Calculated properties

PBEsol run on Ge3Si2Sn (P3m1, #156), (11-20) slab, 4.1 Å slab, dangling bonds saturated with H finished: E_vac − E_CBM = 3.0 eV
HSE06@PBE run on Al2SeTe, neutral vacancy on the Te sublattice in a sheet, simulation box of 36 atoms (remark: doubtful) finished: E_vac − E_CBM = 3.9 eV
PBE run on InSb, (110) slab, approximately 9 Å thick finished: E_vac − E_CBM = 3.9 eV
PBEsol run on As4Sr3 (Fdd2, #43), (010) slab, thickness t = 8.9 Å finished: E_vac − E_CBM = 2.7 eV
HSE06 run on GeMgN2 (P3m1, #156), (11-20) slab, thickness t = 6.4 Å finished: E_vac − E_CBM = 3.6 eV
PBE run on hawleyite (CdS), (110) slab, thickness t = 18.5 Å finished: E_vac − E_CBM = 4.6 eV; vs observed: CdS (P63mc): electron affinity 4.5 eV
HSE06@PBE run on GeHfO4 (Cmmm, #65), (100) slab, thickness t = 16.5 Å finished: E_vac − E_CBM = 6.5 eV
PBE run on MoS6W2, nanosheet finished: E_vac − E_CBM = 3.9 eV
HSE06@PBE run on GaInSe2 (P-3m1, #164), nanosheet, N = 2 layers finished: E_vac − E_CBM = 4.1 eV
HSE06 run on Ge2Sb2Te5 (Cm), (010) surface, 6.1 Å film finished: E_vac − E_CBM = 3.8 eV
r²SCAN run on InN3Sc2 (P-3m1, #164), (10-10) slab, thickness t = 11.3 Å finished: E_vac − E_CBM = 3.3 eV
PW91 run on low cristobalite (O2Si), (001) slab, thickness t = 12.4 Å finished: E_vac − E_CBM = 3.8 eV; vs observed: O2Si (phase not stated): electron affinity 0.9 eV
PBE run on BInP2 (R3m, #160), (11-20) slab, thickness t = 3.7 Å finished: E_vac − E_CBM = 4.2 eV
r2SCAN+D3(BJ) run on alpha-CdO4S, (100) slab, thickness t = 6.5 Å finished: E_vac − E_CBM = 4.3 eV
revPBE+D3(BJ) run on AlCu3In2O6 (C2/m, #12), (100) slab, thickness t = 21.1 Å finished: E_vac − E_CBM = 5.4 eV
PBE+D3 run on Al2As5Ga2In (Cm, #8), (010) slab, thickness t = 4.1 Å finished: E_vac − E_CBM = 3.7 eV
PBE run on zinc-blende GaP (F-43m), (110) surface, 3.8 Å film finished: E_vac − E_CBM = 3.6 eV; vs observed: electron affinity 3.45 eV (single crystal, (110) face, cleaved surface, approximate preliminary value, photoemission)
PBE run on anatase-type O2Zr (I41/amd, #141), (001) slab, thickness t = 8.1 Å finished: E_vac − E_CBM = 2.7 eV; vs observed: O2Zr (phase not stated): electron affinity 2.4 eV
PBEsol run on N5Sc3Y2 (Immm, #71), (010) slab, thickness t = 9.3 Å finished: E_vac − E_CBM = 3.3 eV
revTPSS run on Al2As2InP (I-4m2, #119), (100) slab, thickness t = 6.1 Å finished: E_vac − E_CBM = 5.0 eV
PBEsol run on hexagonal diamond (C), (0001) slab, 10.4 Å slab, dangling bonds saturated with H finished: E_vac − E_CBM = 0.8 eV
PBE run on AlGaPSb (P3m1, #156), (11-20) slab, thickness t = 6.2 Å finished: E_vac − E_CBM = 4.5 eV
rev-vdW-DF2 run on Ni3Cl5Br (Cm), sheet, 2 layers (remark: doubtful) finished: E_vac − E_CBM = 5.9 eV
PBEsol run on InSbSeSTe, sheet (remark: doubtful) finished: E_vac − E_CBM = 5.1 eV
HSE06 run on Hf2PS2Cl, sheet (remark: doubtful) finished: E_vac − E_CBM = 4.9 eV
HSE06@PBE run on orthorhombic GeS, nanosheet, N = 3 layers finished: E_vac − E_CBM = 3.3 eV; vs observed: GeS (Pnma): electron affinity 4.11 eV (photoemission ionisation energy minus band gap)
r²SCAN run on Mo2S3Se (P2/m, #10), nanosheet, 1 monolayer (remark: doubtful) finished: E_vac − E_CBM = 3.9 eV
PBE+SOC run on BiSc3Se2Te4, sheet (remark: doubtful) finished: E_vac − E_CBM = 5.0 eV
LDA run on Br4MgZn (C2/m, #12), nanosheet, 1 monolayer finished: E_vac − E_CBM = 3.8 eV
PBEsol run on AlAs3GaIn (Imm2, #44), (010) slab, thickness t = 8.2 Å finished: E_vac − E_CBM = 4.1 eV
HSE06@PBE run on GeN4Si2 (P21/m, #11), (010) slab, thickness t = 5.9 Å finished: E_vac − E_CBM = 4.2 eV
PBE0@PBE run on β-GaS (P63/mmc), sheet, 2 layers finished: E_vac − E_CBM = 3.3 eV